formula, space group, case, theory, remark, calculated electronic band gap [eV], expt.
MgAuIn, F-43m, "(110) surface, 9.1 Å film", r2SCAN, -, 0.00, -
Ba3O, Cmme, "(110) surface, 9.0 Å film", HSE06, -, 0.00, -
BaIn2Te4(101), #125, slab thickness = 8.1 Å, r2SCAN, -, 1.43, -
PtGaS, P21, "(100) surface, 11.0 Å film", HISS, -, 0.67, -
Cs2InBr3Cl2, #8, -, PBE0, -, 4.91, -
La2Ni2Zn(100), #71, slab thickness = 8.6 Å, HSE12s+SOC, -, 0.00, -
Zn2In3, -, "film, in (100) orientation,, ≈11 Å thick, In → Mg substitution at the outermost In sites", PBEsol, -, 0.00, -
MgZn2P2, -, "film, in (11-20) orientation,, ≈8-Å-thick layer with the outermost Zn substituted by Cu, indices in the ordered crystal's lattice basis", HISS+SOC, -, 0.00, -
InAl2Ga2P3As2, #8, -, LDA, -, 1.38, -
Na3HoCl6(010), #14, slab thickness = 3.6 Å, HSE06, -, 3.89, -
Al5GaPAs2Sb3, #8, -, HSE06, -, 1.45, -
Pb3Sc4O9, #166, -, HSE06, -, 3.35, -
orthorhombic dimolybdenum carbide(110), -, slab thickness = 3.7 Å, HISS, -, 0.00, "bulk Mo2C (Pbcn): band gap = 0 eV (a metal, no gap)"
Ti2CoCu(110), #225, slab thickness = 4.2 Å, HSE06, -, 0.00, -
Sn3Te, P4/mmm, "(110) surface, 9.2 Å film", HSE06, -, 0.00, -
CsPdBr3(010), #12, slab thickness = 16.1 Å, PBEsol, -, 1.35, -
NbCo, #51, -, HSE06, -, 0.00, -
Fr2HCl, R-3m, "(11-20) surface, 14.2 Å film", HSE06, -, 3.26, -
Co4Pd2Ni, R3m, "(11-20) surface, 3.9 Å film", r2SCAN, -, 0.00, -
Mg3Lu2ScN3O3, C2/m, -, HSE06, -, 2.01, -
ZnCN2, I-42d, -, HISS, -, 5.51, band gap = 4.32 eV (indirect gap)
NbRh(001), #10, slab thickness = 18.0 Å, PBEsol, -, 0.00, "bulk NbRh (phase not stated): band gap = 0 eV (a metal, no gap)"
LaPtAuAl2, #129, -, PBEsol, -, 0.00, -
CrRuIrGa, F-43m, "(110) surface, 10.5 Å film", PBEsol, not the ground state, 0.00, -
Sc3PTe(010), #11, slab thickness = 7.8 Å, HSE06, -, 0.00, -
V5Ge(010), #65, slab thickness = 18.4 Å, r2SCAN-L, -, 0.00, -
HgAsP(11-20), #156, slab thickness = 5.2 Å, HSE06, -, 1.25, -
SrMg2PtSi, I4mm, "(100) surface, 8.8 Å film", HSE06, -, 0.00, -
NbV3Cr2Co2, #107, -, r2SCAN+rVV10, doubtful, 0.00, -
SrPuO4(11-20), #166, slab thickness = 3.9 Å, r2SCAN, -, 0.93, -
Pd4Bi3(101), #139, slab thickness = 7.0 Å, HSE06, -, 0.00, -
K3In2Br5(110), #139, slab thickness = 6.5 Å, HSEsol, -, 3.55, -